| crystal | space group | case | method | remark | result | measured |
|---|---|---|---|---|---|---|
| CGeSi4 | Imm2 | - | DFT-r2SCAN | doubtful: it includes the strain energy of another functional's geometry | E_form 0.3 eV/atom | - |
| In2GaAlO6 | Cm | +2% biaxial strain in the (001) plane | DFT-PBE | - | unit-cell edge length a 12.99 angstrom; b 3.286 angstrom; c lattice constant 6.046 angstrom; ρ_calc 5.584 g cm⁻³; mean NN distance 1.942 angstrom; shortest O–X distance (X in the first shell) 1.838 angstrom | - |
| CuTe2I | P21/c | - | DFT-r2SCAN | - | CBM effective mass 0.76 m_e | - |
| TaW | Cmmm | +3% strain applied along the [100] axis | EAM (force field) | - | frequency of the lowest Γ-point optical mode (negative values denote imaginary frequencies) 104.9 cm-1 | - |
| cubic PdSe2 | - | - | DFT-PBEsol | - | calculated electronic band gap 0.0 eV | PdSe2 (layered pentagonal, Pbca): band gap = 0.49 eV (300 K, photoconductor spectral response) |
| ZrSiC2 | R3m | - | DFT-PBE | - | CBM effective mass 0.49 m_e | - |
| EuNi5P3 | Cmcm | - | PBE+U | - | unit-cell edge length a 3.603 angstrom; b 11.72 angstrom; c lattice constant 11.52 angstrom | a = 3.599, b = 11.737, c = 11.523 Å (single crystal, single-crystal X-ray diffraction, on the paper's own axes) |
| PbSi4C5 | I-4 | - | MS2 | - | harmonic average of the effective mass of holes over crystal directions 1.439 m_e | - |
| VTaO4 | I41md | - | DFT-PBE | - | ρ_calc 7.287 g cm⁻³; mean NN distance 1.985 angstrom; unit-cell edge length a 6.687 angstrom; c lattice constant 6.031 angstrom; minimum V–neighbor distance d_min 1.984 angstrom | - |
| SnPb2S3 | Immm | (001)-plane biaxial strain: +1.5% | PET-MAD-S 1.6 (machine-learned potential) | - | elastic strain energy 3.379 meV/atom; half-trace of the in-plane stress tensor (compression negative) 1.373 GPa | - |
| rhombohedral MoS2 | - | - | non-SCC DFTB+LJ (tight binding) | - | CBM effective mass 0.89 m_e | MoS2 (P63/mmc): electron mass = 0.85 m_e (approximate, electron-doped surface layer, density of order 1e13 cm-2, ARPES) |
| BiSbCl6 | - | freestanding sheet | WC | - | electron affinity (EA) 4.2 eV | - |
| L21 NbRu2Al | - | - | DFT-PBEsol | - | frequency of the lowest Γ-point optical mode (negative values denote imaginary frequencies) 203.4 cm-1 | - |
| Li13Ge5 | P-3m1 | - | PET-OMAD-S (machine-learned potential) | - | single-crystal elastic constant C44 20.56 GPa; ν_H 0.198; longitudinal wave speed c_L in a polycrystal 4.895 km/s; aggregate shear-wave velocity V_S 3.005 km/s; Debye temperature from elastic constants 403.7 K | - |
| TiWCo3Ni3 | Pmm2 | in the unit cell of TiWRu3Ni3 | DFT (LDA) | - | magnetic moment 0.1 μ_B/atom | - |
| MnGaAlS4 | - | freestanding sheet, +1.5% in-plane uniaxial strain perpendicular to the shortest lattice vector | DFT-PBE | - | magnetic moment 0.6 μ_B/atom | - |
| FeNiB | Fmmm | +1.5% strain applied along the [001] axis | DFT-PBE | - | density of states within about 0.2 eV of the Fermi energy 0.781 states/eV per atom; spin polarization near the Fermi level -10.41 %; maximum local spin moment 1.741 μ_B | - |
| HgMnS2 | Cm | - | RPBE | - | magnetic moment 0.0 μ_B/atom | - |
| Chevrel-phase NaMo6Se8 | - | - | MS2 | - | density of states within about 0.4 eV of the Fermi energy 0.531 states/eV per atom | - |
| Rb6ClBr5 | C2/m | - | DFT-PBEsol | - | E_form -1.8 eV/atom | - |
| HfVSe2Te2 | - | freestanding sheet | DFT-PBEsol | - | magnetic moment 0.2 μ_B/atom | - |
| Na2KS3 | Amm2 | +1.5% strain applied along the [100] axis | HSE06@PBE | - | calculated direct gap E_g,dir 2.679 eV | - |
| YAlN2 | P-4m2 | - | DFT-PBE | - | CBM effective mass 0.27 m_e | - |
| Sr2TiRuO6 | I4/m | +1% biaxial strain in the (100) plane, other dimensions held | MACE-MPA-0 (machine-learned potential) | - | elastic strain energy 2.772 meV/atom; half-trace of the in-plane stress tensor (compression negative) 3.516 GPa | - |
| CdSiPCl | P3m1 | - | rev-vdW-DF2 | - | volume per atom 24 Å³/atom | - |
| Sn6SiO8 | P63mc | uniaxial [0001] strain of +1%, laterally clamped | DFT-PBE | - | calculated direct gap E_g,dir 1.883 eV | - |
| ordered Ge2.5Si0.5N4 | I-4 | (001)-plane biaxial strain: -0.5% | DFT-PBEsol | - | strain along the (001) plane normal 0.567 % | - |
| ZrTi2Cr2N5 | R3m | - | DFT (LDA) | - | density of states within about 0.2 eV of the Fermi energy 1.095 states/eV per atom; maximum local spin moment 0.001 μ_B | - |
| GeSb2Se2Te2 | - | sheet, +2.4% biaxial strain in its plane | DFT-PBE | doubtful: the gap is so narrow that the bands may be crossed or inverted | calculated electronic band gap 0.1 eV | - |
| Pd3Ni4Ge4Si | I4mm | - | DFT-r2SCAN | - | density of states within about 0.4 eV of the Fermi energy 0.389 states/eV per atom | - |
| Al5C3N | P63mc | - | DFT-PBEsol | - | volume per atom 11 Å³/atom | volume = 11.22 Å³/atom (diffraction) |
| wurtzite GaP | P63mc | +1.2% uniaxial strain along [11-20] | DFT-PBE | without LO-TO splitting | maximum zone-center phonon frequency (no LO-TO splitting) 353 cm-1 | unstrained GaP (F-43m): highest zone-centre phonon = 364.8 cm⁻¹ (far-infrared ellipsometry) |